DFT results

According to DFT (PBEsol), ScAlN2 in P-6m2 (on the lattice of GaAlN2) has an electron band mass of 0.46 m₀.
According to DFT (PBE), SnSi7Ge8 in Cm (+1.2% biaxial strain in the (100) plane) (remark: doubtful: the gap is so narrow that the bands may be inverted) has an electron band mass of 0.11 m₀.
At the TPSS level, Cs3MgBr5 in I4/mcm shows an electron band mass of 0.36 m₀.
At the optB88-vdW level, tungsten triselenide in P4/ncc shows an electron band mass of 0.41 m₀.
At the DFT (PBEsol) level, ordered PbZr0.5Ti0.5O3 in Pmm2 (+1.6% biaxial strain parallel to (001)) (remark: doubtful) shows an electron band mass of 1.01 m₀.
At the DFT (PBEsol) level, ordered AlP0.625As0.375 in Pm (at the lattice parameters of Ga8P5As3) (remark: doubtful) shows an electron band mass of 0.32 m₀.
At the PBE+D3(BJ) level, ordered Mg0.25Cd0.25Zn0.5Te in P-4m2 shows an electron band mass of 0.10 m₀.
At the DFT (PBE) level, Ba2TiSnO6 in Pmm2 (at 12 GPa) shows an electron band mass of 1.07 m₀.
At the r2SCAN+rVV10 level, ordered AlSe0.5S0.5 in P-6m2 shows an electron band mass of 0.51 m₀.
At the DFT (PBEsol) level, Cd3PbS3Se in P3m1 (remark: doubtful) shows an electron band mass of 0.26 m₀.
At the mBJ level, ordered PbHf0.5Ti0.5O3 in Fm-3m (+1.2% uniaxial deformation along [110]) (remark: doubtful) shows an electron band mass of 1.12 m₀.
When unstrained ZnS (F-43m) is measured, the electron mass is 0.2 m_e (infrared cyclotron resonance in pulsed fields). According to DFT (PBE), zinc monosulfide in P3m1 (+1.2% biaxial strain parallel to (0001)) has an electron band mass of 0.17 m₀.
According to DFT (PBEsol), ordered InGa0.5Al0.5O3 in R3 (-1.5% uniaxial deformation along [1-100]) has an electron band mass of 0.23 m₀.
According to DFT (PBEsol), GaAl2N3 in Cm (+0.75% biaxial strain parallel to (010)) has an electron band mass of 0.26 m₀.
According to GLLB-SC, InGa3O6 in R3 has an electron band mass of 0.26 m₀.
According to DFT-LDA, ordered Sc0.75Ga0.25N in R-3m (at the lattice parameters of Sc3InN4) has an electron band mass of 0.35 m₀.